When YGeNO$_2$ (Imma) is calculated with r2SCAN, the enthalpy of formation is -1.99 eV/atom.
In the lab, MoSe2 (R3m) shows an optical gap of 1.54 eV (nanostructure, 1 layer, photoluminescence). When 3R-MoSe2 (R3m) (+1.5% uniaxial strain along [11-20]) is calculated with B1WC, the calculated E$_{gap}$ is 1.55 eV.
We ran PBEsol on AlTaZrC (P$\bar{3}$m1) and found that its speed of sound (shear waves, polycrystal) is 3.667 km s⁻¹ and its Debye temperature from elastic constants is 484.6 K.
We ran SevenNet-0 (machine-learned potential) on CrNb$_3$C$_4$ (Pm$\bar{3}$m) (remark: without LO-TO splitting) and found that its ω$_{max}$(Γ) is 495 cm^-1.
We ran PBEsol on AgNa$_5$Au$_2$ (P$\bar{4}$m2) and found that its B$_0$ is 29 GPa.
When Ir2CuAgAl4 (C222) is calculated with PET-OMat-S (machine-learned potential), the B$_0$ is 169 GPa.
As measured, unstrained Fe2MnSi (Fm-3m) has a saturation moment per atom of 0.4625 μB (2 K, spontaneous magnetization). When L21 Fe$_2$MnSi (under +2.4% shear between [110] and [001]) is calculated with v2-sregTM, the magnetic moment per atom is 0.75 μB/atom.
When Zr$_4$CN (Cmmm) is calculated with PBEsol, the B$_0$ is 176 GPa.